formula & space group & system & method & remark & result & experiment \\
\hline
A15 V3Sn & Pm-3n & - & optB88-vdW & - & lattice constant a 4.947 Å & a = 4.984 Å (A15) \\
rocksalt HfN & - & - & revPBE+D3 & - & longitudinal speed of sound 5.97 km/s; transverse speed of sound 3.43 km/s; Debye temperature 495 K & Debye temperature 291 K (NaCl type, 298 K, diffraction, X-ray Debye-Waller factors) \\
orthorhombic Ba2SiO4 & Pnma & - & rVV10 & - & lattice constant a 7.559 Å; lattice constant b 5.849 Å; lattice constant c 10.312 Å & a = 7.513, b = 5.772, c = 10.225 Å (diffraction, on the paper's own axes) \\
rocksalt EuO & - & - & vdW-DF2 & - & lattice constant a 5.182 Å & a = 5.144 Å (rock salt, 300 K) \\
B1 NaBr & - & lattice parameters and atomic positions from r2SCAN+rVV10 & r2SCAN+rVV10 with independent particles and HSE06's gap, at 589 nm & - & refractive index 1.72; birefringence 0.000 & refractive index 1.6412 (at 589.3 nm) \\
EuBiW2O9 & Pnma & - & GGA-PBEsol & - & formation energy -2.24 eV/atom & - \\
Nb5Ga3 & I4/mcm & - & PET-OMATPES (a learned potential that was trained on r2SCAN), at its own relaxed structure and not DFT's & - & formation energy -0.41 eV/atom & formation enthalpy -212 kJ/mol (give or take 0.018, by direct synthesis calorimetry) \\
β-Ag2MoO4 & - & - & BEEF-vdW & - & lattice constant a 9.535 Å & a = 9.26 Å (spinel) \\
MoI2 & Cmce & - & LAK & - & volume 38.0 Å³/atom & volume 34.64 Å³/atom (diffraction) \\
hcp Tc & P63/mmc & - & optB86b-vdW & - & elastic constant C33 571 GPa; elastic constant C44 132 GPa; elastic constant C66 136 GPa & - \\
olivine LiMnPO4 & - & - & HSEsol & of the electrons alone, at long wavelengths & refractive index 1.69; birefringence 0.0160 & refractive index 1.673 (lithiophilite, olivine type, at 589 nm, middle principal value, natural mineral), size of the birefringence 0.014 (lithiophilite, at 589 nm, approximate maximum birefringence) \\
bixbyite In2O3 & Ia-3 & geometry optimized with r2SCAN & r2SCAN with independent particles and HSE06's gap, at long wavelengths & - & refractive index 1.99; birefringence 0.000 & refractive index 1.95 (at 1250 nm) \\
BaZnF4 & Cmc21 & - & HSE & of the electrons alone, at long wavelengths & refractive index 1.51; birefringence 0.0320 & refractive index 1.5144 (at 589 nm, middle principal value) \\
rocksalt AgBr & Fm-3m & - & vdW-DF-cx & - & elastic constant C33 77.7 GPa; elastic constant C44 5.8 GPa; elastic constant C66 5.8 GPa & C44 7.28 GPa (rock salt, single crystal) \\
cubic Hf3N4 & I-43d & - & r²SCAN & - & cohesive energy 7.30 eV per atom & - \\
cotunnite (PbCl2) & Pnma & - & HSEsol & - & formation energy -1.24 eV/atom & formation enthalpy -359 kJ/mol (orthorhombic) \\
hexagonal La2O3 & P-3m1 & - & PBE+D3, Reuss's bound, as under hydrostatic pressure & - & bulk modulus 113 GPa & bulk modulus 113 GPa (powder, high-pressure equation of state) \\
scheelite-type PbWO4 & - & - & LAK & - & isotropic shear modulus 26.4 GPa; isotropic Young's modulus 71.1 GPa; isotropic Poisson's ratio 0.347; elastic constant C11 114 GPa; elastic constant C12 72.2 GPa; elastic constant C13 57.5 GPa & - \\
RhGa3 & P42/mnm & - & B3LYP & - & lattice constant a 6.568 Å; lattice constant c 6.776 Å & a = 6.481, c = 6.527 Å (powder XRD) \\
carobbiite (KF) & - & - & BLYP & - & static dielectric constant 6.5 & static permittivity 5.46 (tabulated) \\
pyrite-type RuSe2 & - & geometry optimized with r2SCAN & DD-RSH-CAM with spin-orbit coupling & - & calculated band gap 1.16 eV & optical gap 1.0 eV (pyrite, polycrystal) \\
pyrite-type OsS2 & Pa-3 & - & revPBE+D3 & - & lattice constant a 5.590 Å & a = 5.619 Å (cubic) \\
β-GaN & - & - & AM05 & - & volume 11.4 Å³/atom & GaN (P63mc): volume 11.52 Å³/atom (diffraction) \\
α-Gd & - & - & B3LYP & - & spin moment of Gd 7.54 μB & ordered moment 6.44 μB (single crystal, for Gd, local 4f moment by spin density integration, below saturation at unstated measurement temperature, excludes conduction electron polarization, polarized neutron diffraction) \\
fcc Ca & Fm-3m & - & revPBE & - & lattice constant a 5.601 Å & a = 5.57 Å (α, fcc, electrolytic) \\
C15 NbCr2 & Fd-3m & - & PBE+D3 & - & lattice constant a 6.878 Å & a = 6.99 Å (MgCu2 type) \\
Y3Fe5O12 & Ia-3d & - & vdW-DF2 & - & volume 12.6 Å³/atom & volume 11.79 Å³/atom (diffraction) \\
BaMnF4 & Cmc21 & - & AM05 & - & volume 16.0 Å³/atom & volume 15.93 Å³/atom (255 K, diffraction) \\
TaMn2 & P63/mmc & - & revTPSS & - & spin moment of Ta 0.03 μB; spin moment of Mn 1.08 μB & - \\
zircon-type YCrO4 & - & - & revPBE & - & lattice constant a 7.234 Å; lattice constant c 6.305 Å & a = 7.089, c = 6.281 Å (zircon, 300 K, powder XRD) \\
CrP4 & C2/c & - & rVV10 & in its own antiferromagnetic order & magnetic moment 0.00 μB/atom & - \\
α-Ge & - & - & r2SCAN+rVV10 & - & cohesive energy 4.06 eV per atom & cohesive energy 3.89 eV per atom (with the zero-point energy taken out) \\